Computed values

Compound; Space group; Method; Result; measured
CsCl-type LuIr; -; revPBE+D3; spin contribution to the Ir magnetic moment 0.00 μB; -
EuTiO3; Pm-3m; LAK; volume per atom 12.1 Å³/atom; volume 11.91 Å³/atom (diffraction)